Calculated properties

C1 O2 (space group No. 62), at 2 GPa by rev-vdW-DF2 -> atomic volume 12.4 Å3/atom; vs experiment: C1 O2 (Pa-3) at ambient pressure: volume = 14.82 Å³/atom (150 K, diffraction)
ordered CoPSe0.75S0.25 (space group No. 146) by SCAN -> computed VBM–CBM gap 1.22 eV